{"compound": "MgSiO3", "space_group": "C2/m", "method": "rigid-ion Morse (force field)", "volume [Å³ per atom]": 10, "expt.": "MgSiO3 (Pbca): volume 10.43 Å³/atom (diffraction)"}
{"compound": "H4NF", "space_group": "P63mc", "system": "neutral fluorine-site vacancy, 36-atom simulation cell, with respect to the elemental phases", "method": "DFT-PBE", "formation energy [eV]": 6.0}
{"compound": "VSnO4", "space_group": "Cmmm", "system": "(100) surface, 13.0 Å film", "method": "SevenNet-l3i5 (machine-learned potential)", "surface energy [J/m²]": 1.0}
{"compound": "Ge3SiO8", "space_group": "C2/m", "system": "germanium-site bismuth (site 2 of 2), 16.7% Bi-doped", "method": "DFT-r2SCAN", "calculated gap between filled and empty levels [eV]": 0.000}
{"compound": "MnBi(10-10) surface", "space_group": "P63/mmc", "system": "14.9 Å thick film", "method": "DFT (LDA)", "density of states within about 0.2 eV of the Fermi level [states/eV per atom]": 0.569, "spin polarisation near the Fermi level [%]": -8.37, "largest spin moment on one atom [μB]": 3.544}
{"compound": "PtCu2", "space_group": "P21/m", "method": "MACE-MPA-0 (machine-learned potential)", "volume [Å³ per atom]": 13}
{"compound": "WTaS2Se2", "space_group": "P-6m2", "method": "rev-vdW-DF2", "density of states within about 0.4 eV of the Fermi level [states/eV per atom]": 0.359}
{"compound": "In2GaAsP2", "space_group": "Cc", "system": "(010) surface, 6.2 Å film", "method": "HSEsol", "electron affinity [eV]": 4.6}
{"compound": "ferroelectric LiNbO3", "method": "DFT-PBE", "lattice constant a [Å]": 5.190, "lattice constant c [Å]": 14.02, "density [g/cm³]": 4.506, "mean distance to the nearest neighbour [Å]": 1.924, "mean distance from Nb to its 3 nearest neighbours [Å]": 1.884, "expt.": "a = 5.15, c = 13.864 Å (single crystal, congruent composition, Li/Nb = 0.944), density 4.64 g/cm³ (298 K)"}
{"compound": "MgZnSc2Al2O8", "space_group": "Imm2", "method": "HSEsol", "calculated band gap [eV]": 5.5}
{"compound": "HfZrTi4V2Si8", "space_group": "Cmmm", "method": "AM05", "density of states within about 0.4 eV of the Fermi level [states/eV per atom]": 0.611}
{"compound": "fcc Ru(111) surface", "system": "4.4 Å thick film", "method": "DFT-r2SCAN", "remark": "doubtful: it includes the strain energy of another functional's geometry", "surface energy [J/m²]": 2.4}
{"compound": "In3Al2AsSb4", "space_group": "Cm", "system": "indium-site lead (site 2 of 3), site fraction 1/9", "method": "PBEsol+D3", "calculated gap between filled and empty levels [eV]": 0.000}
{"compound": "Al4B4P5N3", "space_group": "Imm2", "method": "DFT-r2SCAN", "density of states within about 0.4 eV of the Fermi level [states/eV per atom]": 0.095}
{"compound": "RhCo", "space_group": "P-6m2", "method": "DFT-PBE", "volume [Å³ per atom]": 13}
{"compound": "Mg2PbO4", "space_group": "Fd-3m", "method": "DFT (LDA)", "hole mass (harmonic mean over directions) [m_e]": 1.483}
{"compound": "WSiGe(010) surface", "space_group": "Pmmn", "system": "12.0 Å thick film", "method": "DFT-PBE", "work function [eV]": 4.5}
{"compound": "TaNbC2(11-20) surface", "space_group": "R-3m", "system": "7.9 Å thick film", "method": "PET-OMAD-S (machine-learned potential)", "surface energy [J/m²]": 3.4}
{"compound": "L10 NiFe(110) surface", "system": "5.2 Å thick film", "method": "DFT-PBEsol", "density of states within about 0.2 eV of the Fermi level [states/eV per atom]": 1.004, "spin polarisation near the Fermi level [%]": -61.69, "largest spin moment on one atom [μB]": 2.919}
{"compound": "LaLuO3(11-20) surface", "space_group": "P3m1", "system": "7.5 Å thick film", "method": "PBE0@PBE", "calculated band gap [eV]": 5.1, "expt.": "LaLuO3 (Pnma): optical gap 5.6 eV (at an unstated temperature, on a single crystal)"}
{"compound": "NiGe", "system": "(001) thin film, ~9 Å thick, outermost Ge replaced by Al", "method": "rev-vdW-DF2", "remark": "doubtful", "density of states within about 0.2 eV of the Fermi level [states/eV per atom]": 0.407}
{"compound": "Hf2Al3", "space_group": "Fdd2", "system": "(100) surface, 9.5 Å film", "method": "DFT (LDA)", "remark": "doubtful: it includes the strain energy of another functional's geometry", "surface energy [J/m²]": 2.0}
{"compound": "rhombohedral BiAlO3", "space_group": "R3c", "method": "DFT-PBE", "formation energy [eV per atom]": -2.0}
{"compound": "RuNi", "space_group": "R-3m", "system": "(10-10) surface, 5.3 Å film", "method": "DFT-r2SCAN", "density of states within about 0.2 eV of the Fermi level [states/eV per atom]": 1.852}
{"compound": "Li3AgPCl(11-20) surface", "space_group": "R3m", "system": "10.6 Å thick film", "method": "HSE06@PBE", "electron affinity [eV]": 2.7}
{"compound": "K2HCl(11-20) surface", "space_group": "R-3m", "system": "6.4 Å thick film", "method": "vdW-DF2", "electron affinity [eV]": 0.9}
{"compound": "GeSi5N8", "space_group": "Pm", "system": "silicon-site gallium (site 4 of 5), 20% Ga-doped", "method": "DFT-r2SCAN", "lattice constant a [Å]": 7.766, "lattice constant b [Å]": 2.969, "lattice constant c [Å]": 7.846, "mean distance from the doped site to its 4 nearest neighbours [Å]": 1.858, "change in volume per atom [%]": 4.798}
{"compound": "LiAg3C2O6", "space_group": "P1", "method": "DFT-PBE", "remark": "doubtful: it includes the strain energy of another functional's geometry", "energy of mixing from Ag2CO3 and Li2CO3 in the P21/m structure [meV/atom]": 19.23}
{"compound": "CaIn2", "space_group": "Cmcm", "system": "indium-site lead, doped with 25% lead and biaxially strained by +1% in the (10-10) plane", "method": "DFT-PBEsol", "density of states within about 0.4 eV of the Fermi level [states/eV per atom]": 0.407}
{"compound": "Y2O3(010) surface", "space_group": "Pccn", "system": "12.1 Å thick film", "method": "MACE-MPA-0 (machine-learned potential)", "surface energy [J/m²]": 0.5, "expt.": "Y2O3 (cubic, Ia-3): mean surface energy 1.66 J/m² (surface enthalpy)"}
{"compound": "HfSnS4", "space_group": "P-3m1", "system": "sulfur-site arsenic (next to 3 Hf), site fraction 1/16", "method": "DFT (LDA)", "calculated gap between filled and empty levels [eV]": 0.000}
{"compound": "W2B", "space_group": "I4/mcm", "system": "neutral tungsten-site vacancy, (001)-oriented, in-plane biaxial strain of -2%, supercell size 24 atoms", "method": "LAK", "density of states within about 0.4 eV of the Fermi level [states/eV per atom]": 0.417}